Formula	Symmetry	System	Functional	Remark	Result	observed
CuInTiS4(210)	P4_122	-	r²SCAN+rVV10	may be polar	surface energy 0.7 J/m^2	-
BeWH4CO4	F-43m	-	HSE06	-	calculated bandgap 6.3 eV	-
K2PdC2	P-3m1	-	HSE06	-	calculated smallest valence-to-conduction band separation at the same k-point 2.29 eV; calculated electronic band gap Eg with SOC included 2.19 eV	smallest direct gap 2.55 eV (powder, diffuse reflectance), optical gap 2.55 eV (at the absorption edge's inflection point, at an unstated temperature, by diffuse reflectance, on a powder)
Sr8Bi3SbTe2	P1	neutral Te vacancy, Te-rich	r²SCAN+rVV10	-	ΔEf 4.6 eV	-
VRu3Ir2(010)	Cmcm	-	r²SCAN	-	work function 4.9 eV	-
KAg23GdAl7F48	P1	-	r²SCAN	-	density 5.88 g cm⁻³; energy above the convex hull of competing phases 16 meV/atom; cohesive energy per atom 4.05 eV atom⁻¹	-
HgHfSe2	P-3m1	neutral Se vacancy, Se-rich	r²SCAN+rVV10	-	ΔEf 3.7 eV	-
WRh7(111)	Fm-3m	-	BEEF-vdW, on RPBE's structures	-	ΔE_ads of H* (DFT, BEEF-vdW) -0.46 eV; ΔE_CO* (BEEF-vdW) -1.76 eV; ΔΔE_ads(H − CO) from DFT with BEEF-vdW 1.30 eV	-